Calculated properties

* LuTaO4 (P-4m2): DFT-PBEsol (remark: without LO-TO splitting) highest zone-center phonon frequency 675 cm-1
* fluorite-type SiO2 (Fm-3m, No. 225): DFT-PBE (remark: without LO-TO splitting) highest zone-center phonon frequency 602 cm-1; vs lab value: SiO2 (P42/mnm): highest zone-centre phonon 966.2 cm⁻¹ (Raman)
* Pb2CGe (P-6m2, No. 187): DFT (LDA) (remark: without LO-TO splitting) highest zone-center phonon frequency 266 cm-1
* Sn3SeTe2 (P-3m1, No. 164): DFT-r2SCAN (remark: without LO-TO splitting) highest zone-center phonon frequency 141 cm-1